Simulation summary

Q: What does PBE+D3 give for columbite-(Mn) (manganese niobate) (remark: D3 may have made this false)?
A: The clamped-ion dielectric permittivity ε(∞) is 7.17.

Task: estimate the r2SCAN result for chalcopyrite ZGP.
Answer: clamped-ion dielectric permittivity ε(∞) 10.5
In the lab, ZnGeP2 (I-42d) shows an electronic permittivity of 10.07 (chalcopyrite).

Q: What does LDA give for zircon-type yttrium orthovanadate?
A: The clamped-ion dielectric permittivity ε(∞) is 4.35.

Task: estimate the revPBE result for CaSi2B2O8 (space group Pnma).
Answer: clamped-ion dielectric permittivity ε(∞) 2.79

Q: What does HSEsol give for spinel zinc gallate?
A: The clamped-ion dielectric permittivity ε(∞) is 3.65.
Experiment gives it an electronic permittivity of 3.78 (single crystal, infrared ellipsometry).

Q: What does revPBE give for orthorhombic gadolinium aluminate?
A: The clamped-ion dielectric permittivity ε(∞) is 4.49.

Task: estimate the B3LYP result for aluminum arsenide (AlAs).
Answer: clamped-ion dielectric permittivity ε(∞) 8.10
Experimentally, it has an electronic permittivity of 8.16.

Q: What does HSE06+D3 give for rock-salt EuS (space group Fm-3m)?
A: The clamped-ion dielectric permittivity ε(∞) is 7.15.
As measured, EuS (Fm-3m) has an electronic permittivity of 4.9 (cubic).

Q: What does BLYP give for STGS (Sr3Ga3TaSi2O14) (space group No. 150)?
A: The clamped-ion dielectric permittivity ε(∞) is 3.37.

Task: estimate the LDA result for rutile (titania).
Answer: clamped-ion dielectric permittivity ε(∞) 7.93
In the lab, it shows an electronic permittivity of 6.34 (average over crystal directions).

Q: What does PBE0 give for Mn4Nb2O9 (space group No. 165)?
A: The clamped-ion dielectric permittivity ε(∞) is 4.53.

Task: estimate the PBE result for Pb5(PO4)3Cl (space group P63/m).
Answer: clamped-ion dielectric permittivity ε(∞) 4.28